Rb2MgSiO4 (No. 7)
functional: DFT (PBE)
cell volume per atom: 16.6 Å³/atom

CaSb2O4 (No. 123)
functional: r2SCAN+rVV10
cell volume per atom: 18.6 Å³/atom

KFeS2 (P21/c)
functional: r2SCAN meta-GGA
cell volume per atom: 25.4 Å³/atom
experiment: KFeS2 (C2/c): volume = 24.80 Å³/atom (diffraction)

antiperovskite Mn3SnN (Pm-3m)
functional: r2SCAN meta-GGA
cell volume per atom: 13.7 Å³/atom

Bi2S3 (R-3c)
functional: r2SCAN+rVV10
cell volume per atom: 27.4 Å³/atom
experiment: Bi2S3 (Pnma): volume = 24.91 Å³/atom (diffraction)

PmMg12Cd2SnBi9 (P-1), no spin
functional: r2SCAN meta-GGA
cell volume per atom: 30.9 Å³/atom

Fr2CuTaS4 (No. 5)
functional: r2SCAN+rVV10
cell volume per atom: 31.2 Å³/atom

CsSr2BrCl4 (No. 140)
functional: r2SCAN+rVV10
cell volume per atom: 30.9 Å³/atom

LiTiCu4 (No. 216)
functional: r2SCAN meta-GGA
cell volume per atom: 13.0 Å³/atom

B2O3 (No. 37)
functional: r2SCAN meta-GGA
cell volume per atom: 11.4 Å³/atom
experiment: B2O3 (P3121): volume = 9.05 Å³/atom (diffraction)

RbReO4 (No. 121)
functional: optB86b-vdW
cell volume per atom: 21.0 Å³/atom

LiTcGe4 (No. 140), treated as non-magnetic
functional: r2SCAN meta-GGA
cell volume per atom: 16.6 Å³/atom